Within LDA, Ni₃Sn₂Bi₂ (C2/m) is found to have a volume of 18.4 Å^3/atom. Within PBE+D3(BJ), In₂Te₃ (Immm) is found to have a volume of 29.9 Å^3/atom. Measurements on In2Te3 (F-43m) find a volume of 35.18 Å³/atom (diffraction). Ag₂CuAl₂ (Immm) (-1% biaxial strain in the (001) plane) was studied in PBE, where its volume equals 15.7 Å^3/atom. Within PBE+D3(BJ), nevskite (BiSe) (P-3m1) (+1.5% biaxial strain in the (0001) plane) is found to have a volume of 29.4 Å^3/atom. In experiments on unstrained BiSe (Fm-3m), the volume is 26.87 Å³/atom (diffraction). TiSi2C3 (P3m1) (-1.5% biaxial strain in the (0001) plane) was studied in PBEsol, where its volume equals 10.9 Å^3/atom. ordered CdS₀.₈Se₀.₂ (R3m) was studied in PBE, where its volume equals 27.1 Å^3/atom. BaSnO₂ (P4/nmm) was studied in vdW-DF-C09, where its volume equals 19.1 Å^3/atom. Zr₃CN₂ (C2/m) was studied in PET-OMAD-S (machine-learned potential), where its volume equals 12.1 Å^3/atom. VNbO4 (I-4m2) (-1% biaxial strain in the (001) plane) was studied in MACE-MPA-0 (machine-learned potential), where its volume equals 12.9 Å^3/atom. Au₈S (F4̄3m) (at 4 GPa) was studied in r2SCAN, where its volume equals 19.1 Å^3/atom. Sm₄NiCo₂O₁₀ (I4/mmm) was studied in PBE+U, where its volume equals 11.5 Å^3/atom. Co₃NiSi₄ (R3) (+1.5% biaxial strain in the (0001) plane) was studied in GFN1-xTB (tight binding), where its volume equals 11.8 Å^3/atom.